| compound | space group | system | theory | remark | result | measured |
|---|---|---|---|---|---|---|
| monoclinic In₅P₃As₂ | No. 5 | - | SevenNet-l3i5+D3(BJ) (machine-learned potential) | - | incompressibility 62 GPa | - |
| GaAlP2 | P2/m | (001) surface, 19.4 Å film | PBEsol | - | IP 4.77 eV | - |
| rhombohedral Cd₂HgZnTe₄ | No. 160 | Li_Hg defect, 1 in 4 | r2SCAN | - | a 4.519 angstrom; lattice parameter c 44.94 angstrom; average nearest-neighbor distance at the 4-coordinate dopant site 2.716 angstrom; per-atom volume change ΔV/V_0 -1.428 % | - |
| monoclinic Pt₂Ni₃Si₂ | No. 12 | - | HSE06 | - | formation energy -0.60 eV atom⁻¹ | - |
| tetragonal Zr₂TiGa₂ | No. 127 | - | SevenNet-0 (machine-learned potential) | - | atomic volume 19.2 Å^3/atom | - |
| orthorhombic BaCu₂HfSe₄ | No. 23 | - | PBEsol | - | lowest optical phonon frequency at Γ (imaginary shown as negative) -33.63 cm⁻¹ | - |
| WMo | - | (111)-oriented slab, about 7 Å thick, with Ta for the outermost W | PBEsol | - | mean NN distance 2.612 angstrom; separation of the outermost nuclei along the surface normal 6.070 angstrom; separation between a replacement atom and the closest atom in the rest of the thin film 2.628 angstrom | - |
| monoclinic Pt₄S₂Se₃Te₃ | No. 8 | 2D slab, 1 layer | rVV10 | doubtful | IP 4.42 eV | - |
| rhombohedral Ta₃MoS₇Se | No. 160 | Va_Ta⁰ defect (site 3 of 3), 36-atom cell | HSE06+D3(BJ) | - | density of states within about 0.4 eV of the Fermi energy 0.447 states/eV per atom | - |
| zircon-type LuVO4 | I41/amd | (100) surface, 3.5 Å film | HSE06 | - | calculated electronic band gap 5.00 eV | bulk LuVO4 (I41/amd): band gap 3.79 eV (normal-incidence reflectance maximum) |
| Ti2VMo2 | R-3m | - | GAM | doubtful: it includes the strain energy of another functional's geometry | formation energy -0.02 eV atom⁻¹ | - |
| orthorhombic K₃InP₂ | No. 72 | Ga_In defect, 8.33% Ga | HSE06 | - | calculated widest band gap in the vicinity of the Fermi level 1.494 eV; calculated HOMO-LUMO energy gap ΔE_HL 1.494 eV | - |